Simulation summary

Within DFT (PBEsol), tetragonal LaNi4Zn2 (I4/mmm) (remark: without LO-TO splitting) is found to have a highest zone-center phonon of 270 cm-1.
Within DFT (PBEsol), orthorhombic Ga4AlN3As2 (Imm2) (remark: without LO-TO splitting) is found to have a highest zone-center phonon of 675 cm-1.
Within DFT (r2SCAN), tetragonal Ti2NiAg (P4mm) (remark: without LO-TO splitting) is found to have a highest zone-center phonon of 309 cm-1.
Within DFT (PBEsol), AlB7N8 (P3m1) (-0.5% biaxial strain in the (0001) plane) (remark: without LO-TO splitting) is found to have a highest zone-center phonon of 1260 cm-1.
tetragonal MgAgZn2 (P4/mmm) was studied in DFT (r2SCAN) (remark: without LO-TO splitting), where its highest zone-center phonon equals 259 cm-1.
cubic RhIn2 (Fm-3m) was studied in HISS (remark: without LO-TO splitting), where its highest zone-center phonon equals 168 cm-1.
tetragonal Ag2ZnPbS4 (I-4) was studied in DFT (PBEsol) (remark: without LO-TO splitting), where its highest zone-center phonon equals 293 cm-1.
Within DFT (PBEsol), orthorhombic RbNa2CuO2 (Pnnm) (remark: without LO-TO splitting) is found to have a highest zone-center phonon of 656 cm-1.
monoclinic GaAl3As2PSb (Pm) (+1% biaxial strain parallel to (001)) was studied in hybrid DFT (HSE06) (remark: without LO-TO splitting), where its highest zone-center phonon equals 410 cm-1.
monoclinic Sb2SSeTe (P21/m) was studied in r²SCAN+D3(BJ) (remark: without LO-TO splitting), where its highest zone-center phonon equals 266 cm-1.
Ti2Hf5C7 (R3m) was studied in PET-OMat-S+D3(BJ) (machine-learned potential) (remark: without LO-TO splitting), where its highest zone-center phonon equals 728 cm-1.
monoclinic InHgBi2P2 (Pm) was studied in DFT (r2SCAN) (remark: without LO-TO splitting), where its highest zone-center phonon equals 231 cm-1.
Within HISS, B1 cadmium(II) oxide (-1.6% biaxial strain parallel to (001)) (remark: without LO-TO splitting) is found to have a highest zone-center phonon of 304 cm-1. In experiments on unstrained CdO (rocksalt, Fm-3m), the highest zone-centre phonon is 262 cm⁻¹ (infrared measurements).
Within optB88-vdW, beta-elemental tin (I41/amd) (uniaxially strained by +1% along [100]) (remark: without LO-TO splitting) is found to have a highest zone-center phonon of 103 cm-1. Experimentally, unstrained Sn (β-Sn, I41/amd) has a highest zone-centre phonon of 132.5 cm⁻¹ (Γ5 mode, neutron scattering).
Within DFT (PBEsol), Ta2Si (I4/mcm) (+3% biaxial strain in the (001) plane) (remark: without LO-TO splitting) is found to have a highest zone-center phonon of 461 cm-1.
Within optB86b-vdW, MnNiSi4 (P4/mmm) (remark: without LO-TO splitting) is found to have a highest zone-center phonon of 494 cm-1.
Within DFT (PBEsol), hexagonal Al5C3N (P63mc) (-1.5% biaxial strain parallel to (10-10)) (remark: without LO-TO splitting) is found to have a highest zone-center phonon of 898 cm-1. When unstrained Al5C3N (P63mc) is measured, the highest zone-centre phonon is 855 cm⁻¹ (powder, Raman backscattering).
orthorhombic W2Ru (Cmmm) was studied in DFT (r2SCAN) (remark: without LO-TO splitting), where its highest zone-center phonon equals 216 cm-1.
Ta4N3 (I4/mmm) (+2.4% uniaxial strain along [001]) was studied in PET-OMat-S (machine-learned potential) (remark: without LO-TO splitting), where its highest zone-center phonon equals 562 cm-1.
Within MEAM (force field), orthorhombic MoPt2 (Immm) (remark: without LO-TO splitting) is found to have a highest zone-center phonon of 210 cm-1.
Within DFT (r2SCAN), chalcopyrite CuAlS2 (I-42d) (+3% uniaxial strain along [001]) (remark: without LO-TO splitting) is found to have a highest zone-center phonon of 441 cm-1. In the lab, unstrained CuAlS2 (I-42d) shows a highest zone-centre phonon of 446 cm⁻¹ (single crystal, 300 K, Raman scattering).
Within DFT (r2SCAN), trigonal InGaAl2Sb4 (P3m1) (remark: without LO-TO splitting) is found to have a highest zone-center phonon of 324 cm-1.
Within DFT (PBEsol), 4H-carborundum (+1% biaxial strain parallel to (10-10)) (remark: without LO-TO splitting) is found to have a highest zone-center phonon of 888 cm-1. In the lab, unstrained SiC (3C (zinc blende), F-43m) shows a highest zone-centre phonon of 797.5 cm⁻¹ (292 K, FTIR reflectance).
Within hybrid DFT (HSE06), MgCdZnTe3 (R3m) (remark: without LO-TO splitting) is found to have a highest zone-center phonon of 263 cm-1.